Computed values

| formula | space group | system | theory | remark | result | measured |
|---|---|---|---|---|---|---|
| Ag3AlB8 | P6/mmm, no. 191 | - | DFT-LDA | - | formation energy 0.36 eV/atom | - |
| LiSrSb | P-6m2, no. 187 | - | SevenNet-l3i5 (machine-learned potential) | - | bulk modulus 33 GPa | - |
| Fe2Mn2Al | R-3m, no. 166 | - | r2SCAN+rVV10 | - | volume 13.0 Å³/atom | - |
| IrGe | P4/nmm | - | BLYP | - | volume 16.7 Å³/atom | IrGe (Pnma): volume 15.37 Å³/atom (diffraction) |
| Al3B4N7 | R3m | at 5 GPa | r2SCAN meta-GGA | without LO-TO splitting | highest zone-center phonon 1259 cm-1 | - |
| Lu2Pb2O7 | Fd-3m | on the lattice of Lu2Sn2O7 | DFT (PBEsol) | without LO-TO splitting | highest zone-center phonon 700 cm-1 | - |
| HfSiC2 | P63mc, no. 186 | - | DFT (PBEsol) | doubtful | mean electronic relative permittivity 12.72; long-wavelength refractive index (mean over directions) 3.566 | - |
| Ta4Cr3 | I4/mmm | on the lattice of Ta4Mo3 | HSE06 hybrid DFT | - | density of states within about 0.2 eV of the Fermi level 0.968 states/eV per atom | - |
| Sc4InB2S | P-6m2, no. 187 | - | r2SCAN meta-GGA | - | density 3.968 g/cm³; mean distance to the nearest neighbour 2.561 Å; lattice constant a 3.428 Å; lattice constant c 14.32 Å; mean distance from the B site to its 6 nearest neighbours 2.437 Å | - |
| Ga2TeSH2 | P1, no. 1 | - | HSE06+D3(BJ) | - | calculated band gap 2.24 eV | - |
| B19 TiPt | Pmma, no. 51 | uniaxially strained by +4.5% along [001] | r2SCAN meta-GGA | - | longest distance from Ti to its first shell of neighbours 3.030 Å; mean transverse strain -1.110 % | - |
| Ti3InC | Cmmm, no. 65 | fixed Ti3InN cell | HSEsol+SOC | - | calculated band gap 0.00 eV | - |